Computed values

crystal & space group & measured & method & result \\
\hline
SiO$_2$ & P-42$_1$m & SiO2 (P42/mnm): optical gap = 8.75 eV (single crystal, 290 K, optical absorption threshold) & hybrid DFT (HSE06) & calculated minimum direct band gap 7.34 eV \\
Na$_2$Mg$_2$Al(PO$_4$)$_3$ & Iba2 & - & hybrid DFT (HSE06) & calculated minimum direct band gap 6.95 eV \\
lead bismuth sulfide PbBi$_2$S$_4$ & R-3m & - & hybrid DFT (HSE06) & calculated minimum direct band gap 1.34 eV \\
Be2VN3 & Cmc21 & - & DFT (r2SCAN) & calculated minimum direct band gap 2.10 eV \\
Ge$_3$SiO$_8$ & P3$_2$21 & - & hybrid DFT (HSE06) & calculated minimum direct band gap 5.88 eV; calculated fundamental gap including spin–orbit effects 5.85 eV \\
KB15N15(N3) & Pm & - & hybrid DFT (HSE06) & calculated minimum direct band gap 4.89 eV \\
bismuth sulfide BiS$_2$ & C2/m & - & hybrid DFT (HSE06) & calculated minimum direct band gap 1.46 eV \\
Lu4Al2O9 & P21/c & - & hybrid DFT (HSE06) & calculated minimum direct band gap 5.79 eV \\
iron oxide Fe$_5$O$_7$ & F-43m & - & r²SCAN+U & calculated minimum direct band gap 1.73 eV \\
Rb$_2$CdGeTe$_4$ & I-42m & - & hybrid DFT (HSE06) & calculated minimum direct band gap 1.72 eV; volumetric mass density 4.89 g/cm³; E$_{hull}$ (compound itself excluded from the hull) -1 meV/atom \\
SnGeS$_2$ & P2$_1$/c & - & hybrid DFT (HSE06) & calculated minimum direct band gap 1.71 eV \\
Mn3TaO8 & P1 & - & hybrid DFT (HSE06) & calculated minimum direct band gap 2.54 eV; volumetric mass density 6.61 g/cm³ \\
WB$_2$S$_4$ & P3m1 & - & hybrid DFT (HSE06) & calculated minimum direct band gap 2.67 eV \\
ZnGa$_2$GeAs$_4$ & I-42m & - & hybrid DFT (HSE06) & calculated minimum direct band gap 1.17 eV; calculated fundamental gap including spin–orbit effects 1.07 eV \\
tin germanide Sn$_{17}$Ge$_6$ & I-43m & - & hybrid DFT (HSE06) & calculated minimum direct band gap 1.32 eV \\
indium selenide In$_2$Se$_3$ & Cc & In2Se3 (phase not stated): smallest direct gap = 1.42 eV (direct) & hybrid DFT (HSE06) & calculated minimum direct band gap 1.63 eV \\
indium fluoride InF$_3$ & R-3c & band gap = 8.2 eV & r²SCAN+rVV10 & calculated minimum direct band gap 5.11 eV \\
CuHgTeBr & Pmma & - & HSE06+D3 & calculated minimum direct band gap 1.97 eV; calculated fundamental gap including spin–orbit effects 1.99 eV; volumetric mass density 7.01 g/cm³; E$_{hull}$ (compound itself excluded from the hull) 43 meV/atom \\
sodium tungsten oxide Na$_4$WO$_5$ & P-1 & - & hybrid DFT (HSE06) & calculated minimum direct band gap 5.14 eV \\
beryllium tin telluride Be$_{13}$SnTe$_{14}$ & P3m1 & - & hybrid DFT (HSE06) & calculated minimum direct band gap 2.47 eV \\
Pd5As2Se8 & C2/c & - & hybrid DFT (HSE06) & calculated minimum direct band gap 0.69 eV \\
wurtzite GaP & P6$_3$mc & GaP (wurtzite, P63mc): band gap = 2.13 eV (nanostructure, 4 K) & hybrid DFT (HSE06) & calculated minimum direct band gap 2.17 eV \\
TcH$_8$As$_4$O$_{16}$ & P-1 & - & HSE06+D3 & calculated minimum direct band gap 3.40 eV; volumetric mass density 3.50 g/cm³; E$_{hull}$ (compound itself excluded from the hull) 31 meV/atom \\
HfTiS6 & Pm & - & HSE06+D3 & calculated minimum direct band gap 1.50 eV; volumetric mass density 4.70 g/cm³; E$_{hull}$ (compound itself excluded from the hull) 15 meV/atom \\